First-principles data

## rock-salt silver monochloride
LDA results
volume: 19.2 Å³ per atom
measured: volume 21.33 Å³/atom (diffraction)

## InGa2AlSb4 in P1, P1 order with 56% unlike pairs
r²SCAN results
volume: 30.6 Å³ per atom

## In2GaSb3 in P3m1, -2% uniaxial strain along [0001]
SevenNet-l3i5 (machine-learned potential) results
volume: 34.1 Å³ per atom

## CuInSe2 in P-4m2
PBEsol results
volume: 24.1 Å³ per atom
measured: CuInSe2 (I-42d): volume 24.24 Å³/atom (diffraction)